When Hf5Mn4Fe (space group P4/mmm) is calculated with DFT-LDA (remark: doubtful), the enthalpy of formation is -0.20 eV per atom.
We ran SCAN+rVV10 on intermetallic RhPd8 (space group I4/mmm, #139) (+0.75% (001) biaxial strain) and found that its DOS near EF (about ±0.2 eV) is 2.076 states/eV per atom.
When IBr3 (space group P-1) (at 3 GPa) is calculated with HSE06+D3, the cell volume per atom is 30.2 Å^3/atom.
We ran SevenNet-0 (machine-learned potential) on intermetallic Cr7Al (space group I4/mmm, #139) and found that its bulk modulus B0 is 170 GPa.
When intermetallic Ni3Ag (space group Pmm2, #25) is calculated with DFT (PBEsol), the DOS near EF (about ±0.2 eV) is 1.545 states/eV per atom, the average electron speed at the Fermi level is 1.798 10⁵ m/s, the electron spin polarization in an energy window around EF is -75.98 %, the highest spin moment of any atom is 0.558 Bohr magnetons, the MAE (positive for easy axis) is -0.043 meV per atom and the MCA energy density (+ easy axis, − easy plane) is -0.566 MJ/m³.
When copper sulfide (CuS) (space group F-43m, #216) is calculated with rSCAN (remark: doubtful: it includes the strain energy of another functional's geometry), the enthalpy of formation is -0.28 eV per atom. Measurements on CuS (P63/mmc) find a formation enthalpy of -54 kJ/mol (298 K).
When Ir4Pt6Ni2CuAu3 (space group P1) (at 6 GPa) is calculated with optB88-vdW, the DOS near EF (about ±0.4 eV) is 1.143 states/eV per atom.
We ran PET-OMat-S (machine-learned potential) on cadmium titanium nitride (CdTiN2) (space group Pna21, #33) and found that its softest optical mode frequency at q = 0 (negative if unstable) is 77.95 cm-1.
We ran r2SCAN-L on sodium copper tin chloride (Na2CuSnCl6) (space group R3, #146) (at a pressure of 1 GPa) and found that its DOS near EF (about ±0.2 eV) is 0.213 states/eV per atom.
We ran optB88-vdW on magnesium silver fluoride (Mg2AgF5) (space group Cmcm, #63) and found that its calculated band gap is 2.26 eV.
When MnLaSbO6 (space group P312, #149) (+1% (0001) biaxial strain) is calculated with HISS, the net magnetization is 0.33 μB per atom.
When intermetallic MnRu2Ga (space group R-3m, #166) is calculated with MS-PBEl, the DOS near EF (about ±0.4 eV) is 0.446 states/eV per atom and the highest spin moment of any atom is 2.677 Bohr magnetons.
We ran PBEsol+DMFT on Sc4WMn5 (space group P4/mmm) and found that its calculated band gap is 0.00 eV.
We ran DFT-LDA on AlInAsSb (space group P4/mmm, #123) and found that its enthalpy of formation is -0.01 eV per atom.
We ran r2SCAN meta-GGA on tantalum titanium oxide (TaTi3O8) (space group R-3, #148) and found that its cell volume per atom is 9.9 Å^3/atom.
When CoPt2Pd2 (space group I4/mmm) is calculated with SevenNet-l3i5 (machine-learned potential) (remark: without LO-TO splitting), the highest optical phonon frequency at Γ is 245 cm-1.
When Tl4C2Te5Se (space group C2, #5) is calculated with r2SCAN meta-GGA, the enthalpy of formation is 0.20 eV per atom.
When Pb7Si2C3 (space group P3m1, #156) is calculated with OFR2 (remark: doubtful: it includes the strain energy of another functional's geometry), the enthalpy of formation is 0.69 eV per atom.
When BeZn3S2Se2 (space group R3m) is calculated with PBEsol+U, the calculated smallest direct gap is 1.829 eV.
When intermetallic Co4Cu5 (space group I4/mmm, #139) is calculated with PBEsol+DMFT, the largest long-lived d-shell local moment in the paramagnetic state is 0.914 Bohr magnetons, the max. d-shell μ_inst is 1.612 Bohr magnetons and the quasi-particle mass in units of the bare band mass is 2.500.
When intermetallic HfIrAg (space group Cmcm, #63) (with the lattice vectors of HfIrCu) is calculated with r2SCAN meta-GGA, the DOS near EF (about ±0.2 eV) is 0.376 states/eV per atom, the GH is 81.29 GPa, the Hill-averaged Young's modulus is 221.2 GPa, the Voigt-Reuss-Hill Poisson ratio ν_VRH is 0.360, the vL (polycrystal) is 4.752 km s⁻¹ and the S-wave velocity of the polycrystalline material is 2.220 km s⁻¹.
We ran PBEsol+DMFT on intermetallic LuCoGa5 (space group P4/mmm, #123) and found that its largest long-lived d-shell local moment in the paramagnetic state is 0.069 Bohr magnetons, its max. d-shell μ_inst is 1.350 Bohr magnetons and its quasi-particle mass in units of the bare band mass is 1.101.
When CdZnGe2As4 (space group I-4) (+1.6% uniaxial strain along [001]) is calculated with AM05, the calculated band gap is 0.00 eV.
When face-centered cubic Au is calculated with DFT-LDA, the cell volume per atom is 16.5 Å^3/atom. When Au (Fm-3m) is measured, the volume is 16.88 Å³/atom (293 K, diffraction).
We ran BEEF-vdW on SnPb12Si (space group R3m) and found that its calculated band gap is 0.00 eV.
We ran rSCAN on V3Si4Ge2 (space group C2, #5) and found that its DOS near EF (about ±0.2 eV) is 0.545 states/eV per atom.
We ran r2SCAN meta-GGA on vanadium platinum germanide (VPtGe) (space group P21/m, #11) and found that its enthalpy of formation is -0.44 eV per atom.
When Ag3HfF7 (space group R3m) is calculated with r2SCAN meta-GGA (remark: doubtful: two programs disagree under PBEsol), the median energy of optical transitions is 10.08 eV.
We ran PET-OMat-S (machine-learned potential) on A15 V3Ge (space group Pm-3n) and found that its cell volume per atom is 13.5 Å^3/atom. As measured, it has a volume of 13.55 Å³/atom (diffraction).
We ran SevenNet-0 (machine-learned potential) on LiRbH2Br2Cl2 (space group C2, #5) ([010] axis strained uniaxially by -1.2%) and found that its cell volume per atom is 27.5 Å^3/atom.
When intermetallic La3Pt2CuIn3 (space group P-62m, #189) is calculated with optB86b-vdW, the calculated band gap is 0.00 eV.
We ran SevenNet-l3i5 (machine-learned potential) on uranium cobalt germanide (UCo6Ge6) (space group P6/mmm, #191) and found that its enthalpy of formation is -0.26 eV per atom.